compound, symmetry, system, theory, remark, average volume per atom [Å3/atom], experiment
rhombohedral BaO3Ti, -, at 12 GPa, rigid-ion Morse (force field), doubtful, 12, BaO3Ti (R3m) at ambient pressure: volume 12.83 Å³/atom (diffraction)
β-In2S3, -, -, PET-MAD-S 1.6 (machine-learned potential), -, 24, "volume 23.49 Å³/atom (293 K, diffraction)"
tetragonal Au2BKN2, No. 139, -, PET-OMAD-S (machine-learned potential), -, 15, -
trigonal Cd4SSe2Te, No. 156, +1.5% biaxial strain in the (0001) plane, PBE, -, 31, -
hexagonal CK2O3, -, -3% uniaxial strain along [0001], PBE, -, 17, unstrained CK2O3 (P21/c): volume 15.66 Å³/atom (diffraction)
rhombohedral Ag, No. 166, -1.5% uniaxial strain along [1-100], PET-OMAD-S (machine-learned potential), -, 17, "unstrained Ag (Fm-3m): volume 17.05 Å³/atom (293 K, diffraction)"
rhombohedral CuNb, No. 166, -, PBEsol, -, 15, -
orthorhombic CLi, No. 71, +2.4% biaxial strain in the (001) plane, PBE+D3, -, 12, unstrained CLi (Immm): volume 11.99 Å³/atom (diffraction)
monoclinic AlAs4Ga3, No. 6, -, PET-OMAD-S (machine-learned potential), -, 23, -
K2NiF4-type HfO4Sr2, -, -, PET-OMat-S (machine-learned potential), -, 15, -
orthorhombic NiPtSr, No. 74, -, PBEsol, -, 18, -
4H-CSi, -, +0.5% biaxial strain in the (0001) plane, revPBE, -, 11, unstrained CSi (R3m): volume 10.33 Å³/atom (diffraction)
α-MoSi2, No. 139, -, LAK, -, 14, volume 13.42 Å³/atom (diffraction)
tetragonal KO6ScSn2, No. 123, -, PBE, -, 13, -
cubic Ca2NaO6Os, No. 225, -, PBE, -, 13, -
hexagonal AgAuP2Sr2, No. 187, -, PBE, -, 24, -
trigonal Al2Si2Y, No. 164, -, PBE, -, 20, volume 20.06 Å³/atom (diffraction)
millerite (NiS), No. 160, +2% biaxial strain in the (0001) plane, PET-MAD-S 1.6 (machine-learned potential), -, 14, unstrained NiS (R3m): volume 13.96 Å³/atom (diffraction)
tetragonal InNaO, No. 123, -, SevenNet-l3i5 (machine-learned potential), -, 17, -
ScInN2, Pmn21, +2.4% uniaxial strain along [001], r2SCAN+D3(BJ), -, 15, -
GaSc2BN4, Pm, -, PET-OMat-S (machine-learned potential), -, 11, -
monoclinic GeSi, No. 12, -, PBEsol, -, 21, -
CuAu-ordered AsGa2Sb, -, -, PBE, -, 27, -
rhombohedral MoRu11, No. 155, +1% uniaxial strain along [1-100], PET-OMAD-S (machine-learned potential), -, 14, -
monoclinic Si7Sn, No. 8, -, SevenNet-l3i5 (machine-learned potential), -, 22, -
tetragonal Ga2Th, No. 141, -0.8% biaxial strain in the (001) plane, PBEsol, -, 21, unstrained Ga2Th (I41/amd): volume 22.10 Å³/atom (diffraction)
orthorhombic CdMgO4Sn2, No. 38, -, PBE, -, 16, -
rhombohedral perovskite AlBiO3, -, -, MACE-MPA-0 (machine-learned potential), -, 12, -
trigonal CdSe3Zn2, No. 156, P3m1 order with 17% unlike pairs, r2SCAN, -, 25, -
tetragonal C5GeSi4, No. 119, -, LDA, -, 10, -
trigonal HfN3Ta2, No. 164, -, PBEsol, -, 11, -
tetragonal AlIn5P6, No. 115, at 6 GPa, GFN1-xTB (tight binding), -, 24, -